Task: estimate the r2SCAN+D3(BJ) result for ScSb3Se4Te2 [Cm, monoclinic] (-3% uniaxial strain along [010]).
Answer: effective mass of electrons 0.33 mₑ

Task: estimate the PBEsol result for VCo2Ge [Fm-3m, cubic].
Answer: C12 208.6 GPa, C44 128.6 GPa, largest local magnetic moment (spin contribution) 1.018 μ_B and Hill-averaged Poisson ratio 0.369

Q: What does optB88-vdW give for C3HClO3 [P21/c, monoclinic]?
A: The computed lowest direct band-gap energy E_dir is 4.490 eV.

Task: estimate the PBEsol+SOC result for AlB2-type CrB2.
Answer: N(E) within ~0.2 eV of E_F 0.861 states/eV per atom, largest local magnetic moment (spin contribution) 0.651 μ_B and magnitude of the largest atomic orbital magnetic moment 0.014 μ_B
As measured, CrB2 (P6/mmm) has an ordered moment of 0.5 μB (hexagonal C32 (AlB2-type), single crystal, for Cr, neutron scattering).

Task: estimate the rVV10 result for C18H10Te2 [P21/c].
Answer: lowest optical-branch frequency at the BZ center (negative for an imaginary mode) 28.91 1/cm

Task: estimate the SCAN result for TiPtGe [P4/nmm, tetragonal] (+2.25% biaxial strain in the (001) plane).
Answer: N(E) within ~0.2 eV of E_F 0.397 states/eV per atom

Q: What does B1WC give for S [P21/c, monoclinic] (at 8 GPa)?
A: The computed lowest direct band-gap energy E_dir is 2.895 eV.

Q: What does r²SCAN give for AgAu2In [Cmc21, orthorhombic]?
A: The N(E) within ~0.2 eV of E_F is 0.282 states/eV per atom.

Task: estimate the HSE06 result for InGaZnO4 [R3m, rhombohedral] (+1% biaxial strain in the (10-10) plane).
Answer: unit cell dimension c 26.11 Å, ρ 6.295 g/cm^3, average nearest-neighbor distance ⟨d_NN⟩ 1.993 Å, shortest center-to-vertex distance in the O coordination polyhedron 1.909 Å, longest O–neighbour distance in the first coordination sphere 2.202 Å and out-of-plane strain ε_⊥ for the (10-10) orientation -1.010 %
As measured, InGaZnO4 (R-3m) has a density of 6.1 g/cm³ (single crystal, epitaxial film, X-ray reflectivity).

Task: estimate the r2SCAN+D3(BJ) result for La2AsN [P4/mmm] (+2.4% uniaxial strain along [110]).
Answer: volume per atom 25 Å³/atom

Q: What does PET-OMAD-S+D3(BJ) (machine-learned potential) give for CB4Cl6O [R3m, rhombohedral] (+3% shear strain between [0001] and [11-20])?
A: The strain-induced change in total energy is 0.099 meV atom⁻¹ and the shear stress component is 0.068 GPa.

Q: What does r²SCAN give for Ba2Au6Tl5In [Pm, monoclinic]?
A: The volume per atom is 26 Å³/atom.

Q: What does r²SCAN give for LaBiAl2O6 [P-3m1, trigonal] (on the lattice of LaYAl2O6)?
A: The strong-absorption onset (α = 10 μm⁻¹) is 4.393 eV, the R(589 nm) is 13.36 %, the real part of the complex refractive index at 589 nm is 2.152, the extinction coefficient at 589 nm is 0.000, the real part of the complex refractive index at 193 nm is 2.396 and the extinction coefficient at 193 nm is 0.694.

Task: estimate the TASK result for ordered Sr0.5Ca0.5ZnCl4 [I-4, tetragonal].
Answer: computed band gap E_g 6.4 eV

Q: What does LDA give for Rb2KHg3Bi2 [R-3m, rhombohedral]?
A: The N(E) within ~0.2 eV of E_F is 0.773 states/eV per atom.

Q: What does BEEF-vdW give for Sc4SiPS2 [Cmme] (remark: doubtful: it includes the strain energy of another functional's geometry)?
A: The E_f is -1.5 eV atom⁻¹.

Q: What does PBEsol give for Fe5Ge3 [I4/mcm, tetragonal]?
A: The E_f is -0.1 eV atom⁻¹.

Q: What does PBEsol give for Rh2Pt7 [Fmmm]?
A: The bulk modulus is 290 GPa.

Task: estimate the MACE-MPA-0 (machine-learned potential) result for RuWMoO8 [Cm, monoclinic] (remark: without LO-TO splitting).
Answer: highest optical phonon frequency at Γ 841 1/cm

Q: What does N12 give for CoSb2O6 [P-31m, trigonal]?
A: The volume per atom is 11 Å³/atom.
Experimentally, CoSb2O6 (P42/mnm) has a volume of 11.14 Å³/atom (diffraction).

Task: estimate the r²SCAN result for Cu5BiO5 [C2/m, monoclinic].
Answer: ρ 7.822 g/cm^3, average nearest-neighbor distance ⟨d_NN⟩ 2.001 Å, cell parameter a 9.721 Å, unit-cell edge length b 4.398 Å, unit cell dimension c 6.476 Å and lattice parameter β (conventional cell) 111.5 deg

Q: What does optPBE-vdW give for Ga2B5N6P [R3m]?
A: The N(E) within ~0.4 eV of E_F is 0.034 states/eV per atom.

Task: estimate the MEAM (force field) result for Co5Al [P-62m] (at 4 GPa).
Answer: volume per atom 11 Å³/atom

Task: estimate the PBEsol result for KPN5O2 [P21/c, monoclinic].
Answer: E_f -0.1 eV atom⁻¹